{"formula": "rhombohedral Fe3 Zr1", "sg": "R3m", "xc": "r2SCAN meta-GGA", "density [g/cm³]": 7.54, "cohesive energy [eV/atom]": 5.07, "states at Fermi level [per eV per atom]": 0.539}
{"formula": "Ni3Pd4Cu", "sg": "R-3m", "xc": "r2SCAN meta-GGA", "formation energy [eV/atom]": 0.03}
{"formula": "triclinic Ag5 B2 F12", "sg": "P-1", "xc": "r2SCAN meta-GGA", "density [g/cm³]": 5.26, "energy above competing phases [meV/atom]": 14, "cohesive energy [eV/atom]": 3.97}
{"formula": "La2Sc3Ni5", "sg": "Cmcm", "xc": "r2SCAN meta-GGA", "volume [Å³/atom]": 18.7}
{"formula": "orthorhombic niobium iridium tetratelluride (NbIrTe4)", "sg": "Pmn21", "case": "non-spin-polarized", "xc": "r2SCAN+rVV10", "volume [Å³/atom]": 26.6}
{"formula": "Ag3ZnFe3F14", "sg": "R-3m", "xc": "r2SCAN meta-GGA", "density [g/cm³]": 4.70, "energy above competing phases [meV/atom]": 35, "cohesive energy [eV/atom]": 3.91}
{"formula": "tetragonal Li6 Mn2 N2 O1 S1", "sg": "P4mm", "xc": "r2SCAN meta-GGA", "magnetic moment [μB/atom]": 0.00}
{"formula": "rhombohedral Ba1 Cu2 W1", "sg": "R-3m", "xc": "r2SCAN meta-GGA", "density [g/cm³]": 7.68, "energy above competing phases [meV/atom]": 381, "cohesive energy [eV/atom]": 4.09, "states at Fermi level [per eV per atom]": 0.67}
{"formula": "orthorhombic B3 Co4 Mn2", "sg": "Pmma", "case": "double counting: fixed, bands: r2scan, kelvin: 600", "xc": "r2SCAN+DMFT at 600 K with a fixed double counting, paramagnetic", "paramagnet's gap by DMFT [eV]": 0.0, "instantaneous local moment by DMFT [μB]": 2.63}
{"formula": "α-MoO3", "sg": "Pnma", "observed": "density = 4.71 g/cm³ (orthorhombic), cohesive energy = 5.5367 eV per atom (rhombic, 0 K)", "xc": "r2SCAN+rVV10", "density [g/cm³]": 4.83, "cohesive energy [eV/atom]": 5.71}
{"formula": "orthorhombic Au1 Ba1 Ga1 Se3", "sg": "C2221", "xc": "r2SCAN meta-GGA", "volume [Å³/atom]": 28.3}
{"formula": "hexagonal Mn1 Si1 Ti1", "sg": "P-62m", "xc": "r2SCAN meta-GGA", "volume [Å³/atom]": 14.3}
{"formula": "cubic In3 Li3 Sn5", "sg": "P-43m", "xc": "r2SCAN+rVV10", "volume [Å³/atom]": 26.9}
{"formula": "InCr2W2O3F9", "sg": "R32", "xc": "the RPA on the spins' coupling (on r2SCAN+U's orbitals)", "lead of parallel spins by the RPA [meV per magnetic atom]": -37}
{"formula": "CdFe2Te4", "sg": "Pmn21", "xc": "r2SCAN meta-GGA", "volume [Å³/atom]": 31.4}
{"formula": "monoclinic As4 Ba3 Mo2", "sg": "Pm", "xc": "r2SCAN meta-GGA", "formation energy [eV/atom]": -0.92}
{"formula": "orthorhombic Ni3 O10 Sr6", "sg": "Immm", "xc": "r2SCAN meta-GGA", "volume [Å³/atom]": 13.8}
{"formula": "orthorhombic Ge1 Pd1 Y1", "sg": "Pnma", "xc": "r2SCAN meta-GGA", "formation energy [eV/atom]": -1.04}
{"formula": "LaRu3V2O14", "sg": "C2", "xc": "r2SCAN+U", "theoretical least direct gap [eV]": 0.63}
{"formula": "Zn3InSi", "sg": "P-1", "xc": "r2SCAN meta-GGA", "formation energy [eV/atom]": 0.05}
{"formula": "Ti3ZnC2 MAX phase", "xc": "r2SCAN meta-GGA", "magnetic moment [μB/atom]": 0.00}
{"formula": "monoclinic Al2 Mg1 O6 Si1", "sg": "P2/c", "xc": "r2SCAN meta-GGA", "density [g/cm³]": 3.48, "energy above competing phases [meV/atom]": 17, "cohesive energy [eV/atom]": 6.23}
{"formula": "tetragonal Fe1 Mn2 Se3", "sg": "P4/nmm", "case": "double counting: fixed, bands: pbesol, kelvin: 600", "xc": "PBEsol+DMFT at 600 K with a fixed double counting, paramagnetic", "paramagnet's gap by DMFT [eV]": 0.0, "paramagnet's largest lasting local moment along one axis by DMFT [μB]": 4.45, "largest instantaneous local moment along one axis by DMFT [μB]": 4.50}
{"formula": "triclinic Fe1 P5 Si3", "sg": "P1", "xc": "r2SCAN+rVV10", "formation energy [eV/atom]": -0.24}
{"formula": "rhombohedral Ba1 Ca1 Pb2 Sn2", "sg": "R-3m", "case": "start: HSE06", "xc": "G₀W₀@HSE06 with spin-orbit coupling", "margin of the class by G0W0 [eV]": 0.53, "inversion energy by G0W0 (negative if inverted) [eV]": -1.20, "lasting inversion energy by G0W0 [eV]": -0.53}
{"formula": "As2TeS2", "sg": "R-3m", "xc": "r2SCAN+rVV10", "formation energy [eV/atom]": 0.05}
{"formula": "SiCO4", "sg": "Pmn21", "xc": "r2SCAN+rVV10", "density [g/cm³]": 2.01, "energy above competing phases [meV/atom]": 32, "cohesive energy [eV/atom]": 6.17}
{"formula": "orthorhombic molybdenum(III) bromide (MoBr3)", "sg": "Fddd", "xc": "a study of an altermagnet's splitting in HSE06 (with r2SCAN+U+rVV10's k-mesh correction)", "remark": "from a coarse k-mesh", "mean altermagnetic splitting in HSE06 [eV]": 0.029}
{"formula": "NiSO4", "sg": "Cmcm", "xc": "r2SCAN+U", "magnetisation [T]": 0.00, "lead of parallel spins over the best other order [meV per magnetic atom]": -10}
{"formula": "orthorhombic C1 Hf1 O4", "sg": "Pbca", "xc": "r2SCAN+rVV10", "theoretical least direct gap [eV]": 4.14}
{"formula": "trigonal palladium ditelluride (PdTe2)", "sg": "P-3m1", "observed": "bulk modulus = 102 GPa (trigonal CdI2 type, high-pressure X-ray diffraction)", "xc": "r2SCAN meta-GGA", "bulk modulus [GPa]": 53}
{"formula": "monoclinic La2 Rh1 Se6 Zn1", "sg": "P21/c", "xc": "r2SCAN+rVV10", "density [g/cm³]": 6.71, "energy above competing phases [meV/atom]": 62, "cohesive energy [eV/atom]": 4.66}